When Al2GaScN4 (P4mm) (uniaxial strain ε = -3% along [100]) is calculated with DFT-HSE06, the calculated energy band gap is 1.75 eV.
We ran GW (G0W0 from PBE) on In2ScYN4 (Cm) (biaxial ε∥ = +2%, (100) plane) and found that its calculated energy band gap is 1.47 eV.
In the lab, CuGaS1.5Se0.5 (alloy, I-42d) shows an optical gap of 2.14 eV (absorption). When Ga2Cu2S3Se (C2) is calculated with PBE+D4+U, the calculated energy band gap is 1.38 eV.
We ran DFT-PBE on AlCu2Ag (R-3m) (at p = 4 GPa) and found that its calculated energy band gap is 0.00 eV.
When Al4SeS3 (P3m1) is calculated with PBE+D3(BJ), the calculated energy band gap is 1.30 eV.
We ran DFT-r2SCAN on WZrN2 (R-3m) (at p = 10 GPa) and found that its calculated energy band gap is 0.00 eV.
We ran PBE+D3(BJ) on Cs2Te3 (Cmc21) (+1.5% shear, axes [100] and [010]) and found that its calculated energy band gap is 0.51 eV.
We ran mBJ on YAlO3 (R-3) (at 4 GPa) and found that its calculated energy band gap is 6.40 eV.
When MoSSe (P3m1) is measured, the band gap is 1.96 eV (film, 1 layer, 13 K, scanning tunnelling spectroscopy). When MoSSe (P3m1) is calculated with PBE0@PBE, the calculated energy band gap is 1.77 eV.
We ran optB88-vdW on Ti3HfO8 (Cmmm) (biaxial ε∥ = +1.5%, (100) plane) and found that its calculated energy band gap is 1.87 eV.
We ran DFT-HSE06 on O1-NiO2 (P-3m1) (biaxial ε∥ = -1.5%, (0001) plane) and found that its calculated energy band gap is 2.53 eV.
When NbTa2Si6 (C222) (uniaxial strain ε = -1.2% along [010]) is calculated with DFT (LDA), the calculated energy band gap is 0.00 eV.